{"formula": "Sr2CuO3 (distrontium cuprate)", "sg": "Immm", "xc": "optB86b-vdW", "remark": "doubtful: it includes the strain energy of another functional's geometry", "formation enthalpy [eV per atom]": -2.33}
{"formula": "Li4NH (lithium nitride hydride)", "sg": "I4_1/a", "xc": "vdW-DF2", "formation enthalpy [eV per atom]": -0.66}
{"formula": "SnSi2GeO8", "sg": "Pm", "xc": "PW91", "remark": "doubtful: it includes the strain energy of another functional's geometry", "formation enthalpy [eV per atom]": -2.03}
{"formula": "Cd8TeSe7", "sg": "P3m1", "xc": "GGA-PBE", "formation enthalpy [eV per atom]": -0.60}
{"formula": "NbWTe4", "sg": "P-6m2", "xc": "rev-vdW-DF2", "formation enthalpy [eV per atom]": -0.24}
{"formula": "InGaZnO4 (IGZO)", "sg": "R3m", "xc": "GGA-PBE", "formation enthalpy [eV per atom]": -1.62}
{"formula": "Mg2CdHgI8", "sg": "Pm", "xc": "revPBE+D3", "formation enthalpy [eV per atom]": -1.08}
{"formula": "CaF2-type platinum dialuminide", "xc": "rev-vdW-DF2", "formation enthalpy [eV per atom]": -0.89, "lab value": "formation enthalpy = -252 kJ/mol (quoted from the de Boer and Pretorius compilations)"}
{"formula": "Zn2SeS", "sg": "Pmn2_1", "xc": "PET-OMat-S (machine-learned potential)", "formation enthalpy [eV per atom]": -0.75}
{"formula": "HfV3", "sg": "Cmmm", "xc": "PET-OMAD-S (machine-learned potential)", "formation enthalpy [eV per atom]": 0.17}
{"formula": "PbCdSSe", "sg": "R3m", "xc": "DFT-LDA", "formation enthalpy [eV per atom]": -0.47}
{"formula": "YTiO3", "sg": "R3c", "xc": "SevenNet-l3i5 (machine-learned potential)", "formation enthalpy [eV per atom]": -3.17}
{"formula": "InGaAl2O6", "sg": "R3", "xc": "SevenNet-0 (machine-learned potential)", "formation enthalpy [eV per atom]": -2.29}
{"formula": "PtPdTe2Se2", "sg": "Pm", "xc": "PBE+D3(BJ)", "formation enthalpy [eV per atom]": -0.36}
{"formula": "cubic lanthanum oxide", "sg": "Ia-3", "xc": "SevenNet-0 (machine-learned potential)", "formation enthalpy [eV per atom]": -3.51, "lab value": "La2O3 (P-3m1): formation enthalpy = -1790 kJ/mol (298 K, thermochemical tables)"}
{"formula": "Hf3ZrSe8", "sg": "P2/m", "case": "2D sheet, 1 layer", "xc": "optB88-vdW", "remark": "doubtful: it includes the strain energy of another functional's geometry", "formation enthalpy [eV per atom]": -1.35}
{"formula": "AgVOSe", "sg": "Pmm2", "xc": "GGA-PBEsol", "formation enthalpy [eV per atom]": -0.78}
{"formula": "Co3Ir", "sg": "Pmm2", "xc": "GGA-PBE", "formation enthalpy [eV per atom]": 0.01}
{"formula": "GaAlO3", "sg": "R32", "xc": "SevenNet-l3i5 (machine-learned potential)", "formation enthalpy [eV per atom]": -2.41}
{"formula": "ZnGePAs", "sg": "R3m", "xc": "SevenNet-0 (machine-learned potential)", "formation enthalpy [eV per atom]": -0.12}
{"formula": "Ba4ZnCd3O4Se4", "sg": "Pm", "xc": "DFT-LDA", "remark": "doubtful: it includes the strain energy of another functional's geometry", "formation enthalpy [eV per atom]": -1.65}
{"formula": "nickeline (nickel arsenide)", "xc": "PET-OMat-S (machine-learned potential)", "formation enthalpy [eV per atom]": -0.28, "lab value": "formation enthalpy = -0.373 eV/atom (hexagonal, 298 K)"}
{"formula": "CsYHgSe3", "sg": "Cmcm", "xc": "MACE-MPA-0 (machine-learned potential)", "formation enthalpy [eV per atom]": -1.25}
{"formula": "In3Al2P4Sb", "sg": "Cm", "xc": "PET-OMat-S+D3(BJ) (machine-learned potential)", "formation enthalpy [eV per atom]": -0.25}